8H-CSi, under biaxial strain of +0.75% in the (0001) plane; GFN1-xTB (tight binding); volume per atom: 11.4 Å³ per atom [measured: unstrained CSi (8-layer polytype, P63mc): volume 10.34 Å³/atom (diffraction)]
SrGe2 [P6/mmm]; r2SCAN; volume per atom: 25.8 Å³ per atom [measured: SrGe2 (P-3m1): volume 25.11 Å³/atom (diffraction)]
ZnTe [F-43m]; PBE; volume per atom: 29.5 Å³ per atom [measured: volume 28.08 Å³/atom (diffraction)]
Sn2PbSi [R3m]; MACE-MPA-0 (machine-learned potential); volume per atom: 32.8 Å³ per atom
ordered Hf₀.₅Ti₀.₅Si [Pmc2₁, orthorhombic], under biaxial strain of +1.5% in the (001) plane; PET-OMat-S (machine-learned potential); volume per atom: 16.4 Å³ per atom
fcc Ni; LDA; volume per atom: 10.0 Å³ per atom [measured: volume 10.94 Å³/atom (diffraction)]
Pt3Al7 [Im-3m]; SevenNet-0 (machine-learned potential); volume per atom: 17.1 Å³ per atom
Pb2ZrNbO6 [R3m]; PBEsol; volume per atom: 14.0 Å³ per atom
hcp Y; revPBE; volume per atom: 33.6 Å³ per atom [measured: volume 33.01 Å³/atom (diffraction)]
GeSSeSn [Pm, monoclinic], under biaxial strain of +1.5% in the (001) plane; rVV10; volume per atom: 26.2 Å³ per atom
wurtzite CdSe [P6₃mc, hexagonal]; bond-order (force field); volume per atom: 27.6 Å³ per atom [measured: volume 28.05 Å³/atom (diffraction)]
O₃SrTi [R3m, rhombohedral]; PBE; volume per atom: 12.3 Å³ per atom [measured: O3SrTi (Pm-3m): volume 11.91 Å³/atom (diffraction)]